{"formula": "ZnSc₂O₄", "sg": "#160", "case": "at 12 GPa", "xc": "SOGGA11", "computed smallest direct gap [eV]": 3.390}
{"formula": "Hg₂Cd₃SeTe₄", "sg": "#160", "case": "-2.4% (101̄0) biaxial strain", "xc": "HISS", "computed smallest direct gap [eV]": 0.931, "energy relative to the unstrained cell [meV/atom]": 8.816, "mean in-plane stress, positive in tension [GPa]": -1.759}
{"formula": "alpha-cristobalite GeO2", "sg": "P41212", "xc": "PBE0", "computed smallest direct gap [eV]": 6.204, "observed": "GeO2 (rutile, P42/mnm): band gap = 4.68 eV (10 K, optical absorption)"}
{"formula": "rhombohedral FeBiO₃", "case": "-1% (0001) biaxial strain", "xc": "HSE06", "computed smallest direct gap [eV]": 3.606, "largest spin moment on one atom [μB]": 4.057, "energy relative to the unstrained cell [meV/atom]": 2.542, "mean in-plane stress, positive in tension [GPa]": -3.273, "observed": "unstrained FeBiO3 (R3c): ordered moment = 3.75 μB (for Fe)"}
{"formula": "PtHfSSe₃", "sg": "#156", "case": "at 1.5 GPa", "xc": "HSE06", "computed smallest direct gap [eV]": 1.558}
{"formula": "GaKBr₃", "sg": "#12", "xc": "r2SCAN+D3(BJ)", "computed smallest direct gap [eV]": 3.560}
{"formula": "wurtz-kesterite ZnCu₂SiS₄", "xc": "HSE06", "computed smallest direct gap [eV]": 3.091, "observed": "ZnCu2SiS4 (wurtz-stannite, Pmn21): smallest direct gap = 3.39 eV (single crystal, E perpendicular to c, extrapolated to 0 K, piezoreflectance)"}
{"formula": "IBr", "sg": "#14", "xc": "PBEsol+D3", "computed smallest direct gap [eV]": 1.138}
{"formula": "CuKF₂", "sg": "#122", "xc": "HSE12+SOC", "computed smallest direct gap [eV]": 2.647, "hole mass (harmonic mean over directions) [m_e]": 6.663}
{"formula": "Al₃P₂As", "sg": "#21", "xc": "WC", "computed smallest direct gap [eV]": 1.379}
{"formula": "GaAlIn₂P₃As", "sg": "#8", "case": "(010) in-plane biaxial strain of +1%, no out-of-plane cell relaxation", "xc": "HSE06", "computed smallest direct gap [eV]": 1.608}
{"formula": "Al₂Ga₃TlAs₆", "sg": "#156", "case": "constrained to the TlGa₃Al₂P₆ lattice", "xc": "HISS", "computed smallest direct gap [eV]": 1.218}